Calculated properties

Q: What does DFT (PBEsol) give for InGaAlN3 [P3m1] (+1.5% biaxial strain parallel to (11-20))?
A: The theoretical lowest direct band-gap energy E_dir is 1.400 eV.

Task: estimate the hybrid DFT (HSE06) result for tetragonal SrHfO3 [I4/mcm].
Answer: theoretical lowest direct band-gap energy E_dir 5.769 eV
When SrHfO3 (Pnma) is measured, the band gap is 6.1 eV (film, spectroscopic ellipsometry).

Q: What does EAM (force field) give for magnesium metal [Fm-3m]?
A: The Debye characteristic temperature from elastic data is 376.0 K.
As measured, Mg (P63/mmc) has a Debye temperature of 406 K (calorimetric, low-temperature limit, low-temperature calorimetry).

Q: What does MACE-MPA-0 (machine-learned potential) give for InBSb2 [P3m1] (+0.8% biaxial strain in the (11-20) plane)?
A: The V/N is 26 Å^3/atom.

Q: What does PBE+D3(BJ) give for orthorhombic silicon diphosphide [Pbam] (strained +3% in shear between [010] and [001])?
A: The reciprocal of the direction-averaged inverse hole effective mass is 0.396 m0, the energy difference ΔE with respect to the unstrained lattice is 0.983 meV/atom and the shear stress is 0.533 GPa.

Q: What does SevenNet-l3i5 (machine-learned potential) give for HfTa3O8 [Cmmm]?
A: The V/N is 11 Å^3/atom.

Task: estimate the HSE06@PBE result for ordered Mg0.25Hg0.25Zn0.5S [P3m1] (+2.4% biaxial strain parallel to (0001)).
Answer: theoretical lowest direct band-gap energy E_dir 1.868 eV

Q: What does MACE-MPA-0 (machine-learned potential) give for CdTiCo6C2 [P4/mmm]?
A: The G_VRH is 87.38 GPa, the Hill-averaged Young's modulus is 229.7 GPa, the elastic stiffness coefficient c11 is 359.9 GPa, the elastic stiffness coefficient c12 is 125.8 GPa, the elastic stiffness coefficient c13 is 127.8 GPa and the elastic stiffness coefficient c33 is 372.6 GPa.